Computed values

When BeFeCoSi (space group #216) is calculated with PBEsol, the DOS within ~0.2 eV of EF is 0.567 states/eV per atom, the average Fermi velocity is 3.701 10⁵ m/s, the Hill-averaged shear modulus GH is 151.4 GPa, the Hill Young's modulus EH is 378.0 GPa, the stiffness matrix element C11 is 417.0 GPa and the stiffness matrix element C12 is 166.8 GPa. We ran PBE+D3(BJ) on the neutral point defect V_Se in trigonal Se (supercell size: 27 atoms) and found that its avg. 1NN radial relaxation around the defect (+ outward, − inward) is -0.214 angstrom and its maximum displacement of a host atom from its unrelaxed position is 0.253 angstrom. When a sheet of Al2TeSe is calculated with r2SCAN (remark: doubtful), the ionization energy is 5.59 eV. When the (001) facet of Ag4WO4 (space group #139) (t_film = 9.7 Å) is calculated with r2SCAN, the electron affinity χ is 3.72 eV. When a sheet of WSeS (space group C2/m) (1 layer) is calculated with LDA, the computed min. direct gap is 1.786 eV. Experimentally, WSeS (alloy, P63/mmc) has an optical gap of 1.77 eV (1 layer, micro-photoluminescence peak). We ran PBEsol on the (11-20) facet of NiAs-type NiBi (t_film = 10.3 Å) and found that its surface energy per unit area is 0.94 J/m2. We ran PBE+D3(BJ) on a two-dimensional (2D) nanosheet of Bi2Sb2Se3Te3 (space group #12) (1-layer) and found that its electron affinity χ is 4.53 eV. When ZrSiO4 (space group #3) is calculated with PBEsol, the crystal density is 3.238 g/cm3, the avg. NN distance rNN is 1.717 angstrom, the cell length a is 5.881 angstrom, the b lattice parameter is 5.593 angstrom, the cell parameter along the c axis is 8.730 angstrom and the β (conventional cell) is 100.9 degrees. As measured, ZrSiO4 (zircon, I41/amd) has a density of 4.68 g/cm³ (298 K, approximate). When a neutral Sn vacancy in SnSiO4 (space group Cmmm) (under +1% of biaxial strain in the (001) plane ({001} on the underlying tetragonal axes), 24-atom cell) is calculated with PBEsol (remark: doubtful: the moment doesn't fit the electron count, so bands are partly filled on this k-mesh), the computed largest Eg near the Fermi energy is 1.873 eV and the computed HOMO-LUMO energy gap ΔEHL is 0.000 eV. When the (11-20) facet of Ga2PAs (space group #156) (t_film = 7.8 Å) is calculated with PBEsol, the electron affinity χ is 3.88 eV. When the (110) facet of zircon-type YPO4 (t_film = 12.2 Å) is calculated with PBE0, the ionization energy is 8.91 eV. We ran PBE on a two-dimensional (2D) nanosheet of InSb (space group #129) (N = 4 layers) and found that its computed electronic band gap is 0.00 eV. In experiments on bulk InSb (zincblende, F-43m), the band gap is 0.18 eV (298 K).